| formula | symmetry | system | measured | functional | remark | result |
|---|---|---|---|---|---|---|
| orthorhombic NdOBr | Cmme | +1.5% strain along [100], no Poisson relaxation | - | PBEsol | doubtful: the gap is so narrow that the bands may be inverted | electron band mass 5.15 m_0 |
| monoclinic NiAl2 | P2_1/m | - | - | PBE | - | computed energy band gap 0.00 eV |
| LiNbO3-type MgSiO3 | - | - | MgSiO3 (enstatite, Pbca): static permittivity = 8.23 | PBE | - | static k value 14.0 |
| wurtzite AlN | P63mc | -0.75% biaxial strain in the (0001) plane | unstrained AlN (adamantine, P63mc): band gap = 6.2 eV (300 K) | HSE06@PBE | - | computed energy band gap 5.77 eV |
| tetragonal CuAlF2Cl2 | P4mm | - | - | PBE+D3(BJ) | - | volume per atom 17.0 Å3/atom |
| SrAu2As2 | P4/nmm | - | - | SCAN | doubtful: it includes the strain energy of another functional's geometry | formation enthalpy -0.66 eV per atom |
| monoclinic Zn4SSe3 | Pm | - | - | PBEsol | - | formation enthalpy -0.69 eV per atom |
| orthorhombic Re3Fe3Pd2 | Amm2 | - | - | PBEsol | - | density of states N(E) averaged over approximately EF ± 0.2 eV 0.848 states/eV per atom; spin polarization near EF 28.64 %; highest spin magnetic moment among all atomic sites 1.890 μ_B |
| tetragonal Sc3GaN4 | P4/mmm | - | - | SevenNet-0 (machine-learned potential) | - | volume per atom 11.0 Å3/atom |
| trigonal HgSiN2 | P3m1 | - | - | AM05 | doubtful | density of states N(E) averaged over approximately EF ± 0.2 eV 0.088 states/eV per atom |
| TiPtSiGe | Pmc21 | - | - | LAK | - | volume per atom 16.5 Å3/atom |
| tetragonal SrAl4 | I4/mmm | [001] axis strained uniaxially by -1.5% | - | PBE | - | density of states N(E) averaged over approximately EF ± 0.2 eV 0.252 states/eV per atom; strain energy 1.749 meV atom⁻¹; axial stress under uniaxial loading (tensile positive) -1.643 GPa |
| TaNb3O8 | Pmmm | - | - | r2SCAN+rVV10 | doubtful: it includes the strain energy of another functional's geometry | formation enthalpy -2.86 eV per atom |
| rhombohedral AgCrSe2 | R3m | AFM stacking of FM (0001) layers | AgCrSe2 (hexagonal delafossite-type, polar R3m): saturation moment per atom = 0.7 μB (single crystal, in a saturating field, pulsed-field magnetization) | LDA | - | net magnetization 0.00 μ_B/atom |
| orthorhombic ZrTeO4F2 | Pmmm | - | - | PET-OMAD-S (machine-learned potential) | without LO-TO splitting | top zone-centre optical mode 708 cm-1 |
| monoclinic La4TeS3O4 | Cm | (100) biaxial strain, ε = -1% | - | PBE | - | strain energy 1.751 meV atom⁻¹; mean in-plane stress (negative in compression) -1.260 GPa |
| MnAl | P4/mmm | - | MnAl (τ, P4/mmm): ordered moment = 1.94 μB (for Mn) | PBEsol | - | density of states N(E) averaged over approximately EF ± 0.2 eV 0.545 states/eV per atom; average Fermi velocity 4.657 10⁵ m/s; spin polarization near EF -40.43 %; highest spin magnetic moment among all atomic sites 2.198 μ_B; Drude plasma energy ħω_p averaged over directions 5.466 eV; ħω_p,ab 4.808 eV |
| cubic TlPbI3 | Pm-3m | - | - | PBE | - | νH 0.344 |
| NaFeSn | P63/mmc | - | - | RPBE | not the ground state | computed energy band gap 0.00 eV |
| rhombohedral Al2S3 | R-3c | (0001) biaxial strain, ε = -1.5% | unstrained Al2S3 (wurtzite): band gap = 4.1 eV (298 K) | PBE | - | computed energy band gap 2.35 eV |
| Zn2SSe | P3m1 | +1.6% biaxial strain in the (0001) plane | - | LDA | - | electron band mass 0.12 m_0 |
| tetragonal Pd2Co3 | I4/mmm | - | - | SevenNet-0 (machine-learned potential) | without LO-TO splitting | top zone-centre optical mode 240 cm-1 |
| TiWCN | P3m1 | -3% uniaxial strain along [0001], other dimensions held | - | PBE | - | net magnetization 0.16 μ_B/atom |
| LaCrGe3 | P63/mmc | - | saturation moment per atom = 0.25 μB (hexagonal) | PBE | - | net magnetization 0.26 μ_B/atom |
| HfS3 | P21/m | +4.5% biaxial strain in the (001) plane | - | r2SCAN+rVV10 | - | volume per atom 21.6 Å3/atom |
| monoclinic Sn2GeSi3N8 | Pm | - | - | PBE | - | electron band mass 0.32 m_0 |
| rhombohedral Mn4Co8Ga3Ge | R-3m | - | - | PBE | - | volume per atom 11.7 Å3/atom |
| trigonal Sn2CGe | P3m1 | [0001] axis strained uniaxially by +1% | - | PBE | - | density of states N(E) averaged over approximately EF ± 0.2 eV 0.247 states/eV per atom; average Fermi velocity 3.906 10⁵ m/s; strain energy 1.009 meV atom⁻¹; axial stress under uniaxial loading (tensile positive) 1.321 GPa |
| tetragonal BiF5 | I4/m | - | - | HSE06@PBE | - | computed minimum vertical band gap 4.181 eV |
| matlockite (PbFCl) | P4/nmm | - | volume = 20.31 Å³/atom (diffraction) | r2SCAN | - | volume per atom 20.4 Å3/atom |
| monoclinic YSc4InN6 | Cm | -4.5% strain along [010], no Poisson relaxation | - | PET-OMAD-S+D3(BJ) (machine-learned potential) | - | strain energy 32.91 meV atom⁻¹; axial stress under uniaxial loading (tensile positive) -21.95 GPa |
| orthorhombic ZrPtSi2 | Pmn2_1 | (010) biaxial strain, ε = +2.4% | - | vdW-DF-cx | - | density of states N(E) averaged over approximately EF ± 0.2 eV 0.332 states/eV per atom |